Computed values

Within HSE12s, a slab cut parallel to the (001) plane of Mo (about 8 Å thick, with W for the outermost Mo) is found to have a calculated bandgap energy of 0.00 eV.
In experiments on bulk PbS0.5Se0.5 (alloy, Fm-3m), the band gap is 0.33 eV (300 K). Within HSE, Pb2SSe (110) (P4/nmm) (12.3 Å film) is found to have a calculated bandgap energy of 1.86 eV.
Ti2Ni3Si4 (11-20) (P-3m1) (7.6 Å film) was studied in HSE, where its calculated bandgap energy equals 0.00 eV.
Mg2Ge2PSbAs2 (C2) was studied in HSE, where its calculated bandgap energy equals 1.46 eV.
A slab cut parallel to the (110) plane of AgBSe2 (about 8 Å thick (on the ordered crystal's own axes)) was studied in sX-LDA, where its calculated bandgap energy equals 2.27 eV.
In the lab, bulk Cu0.75Ni0.25 (alloy, Fm-3m) shows a band gap of 0 eV (metallic, no gap). NiCu3 (001) (Pmmn) (4.3 Å film) was studied in BEEF-vdW, where its calculated bandgap energy equals 0.00 eV.
Within SCAN+rVV10, ScSbO4 (001) (P2_1/c) (13.2 Å film) is found to have a calculated bandgap energy of 2.61 eV.
Mn2FeAl3 (101) (P4/mmm) (5.4 Å film) was studied in HSE, where its calculated bandgap energy equals 0.00 eV.
Within r²SCAN, Ge2STe (P2_1/m) is found to have a calculated bandgap energy of 0.57 eV.
Rh2ZnGe (110) (P4/mmm) (4.2 Å film) was studied in HSEsol, where its calculated bandgap energy equals 0.00 eV.
Within HSE, NiAgCu2 (100) (I4/mmm) (5.6 Å film) is found to have a calculated bandgap energy of 0.00 eV.
Within HISS, TiVO4 (010) (P2_1/m) (9.2 Å film) is found to have a calculated bandgap energy of 3.60 eV.
BiInTe3 (P21/m) was studied in HISS, where its calculated bandgap energy equals 1.02 eV.
SrCu2AsSb (100) (P4/nmm) (4.4 Å film) was studied in r²SCAN+SOC, where its calculated bandgap energy equals 0.00 eV.
Within r²SCAN+SOC, the (100) surface of YbCuAs2 (P4/nmm) (5.8 Å film) is found to have a calculated bandgap energy of 0.00 eV.
Within HSE, CaCu2Si (P63/mmc) is found to have a calculated bandgap energy of 0.00 eV.
Within PBEsol+DMFT, ZrMoSi (Pnma) is found to have a calculated bandgap energy of 0.00 eV.
Within r²SCAN, the (11-20) surface of Nb4SnC2P (P-6m2) (8.1 Å film) is found to have a calculated bandgap energy of 0.00 eV.
Within HSE, AgCuGeSe3 (Cc) is found to have a calculated bandgap energy of 0.49 eV.
Sr2SiF8 (001) (C2/m) (13.1 Å film) was studied in sX-LDA, where its calculated bandgap energy equals 7.75 eV.
Within HSE03, Rh2Ag3AuZn6 (I4mm) is found to have a calculated bandgap energy of 0.00 eV.
Nb2MoTe6 (C2/m) was studied in rev-vdW-DF2, where its calculated bandgap energy equals 0.00 eV.
Ca3Y3As2PS3 (Cm) was studied in GGA-PBEsol, where its calculated bandgap energy equals 0.22 eV.
Within HSE12s, Y2Rh2Zn (100) (C2/c) (19.1 Å film) is found to have a calculated bandgap energy of 0.00 eV.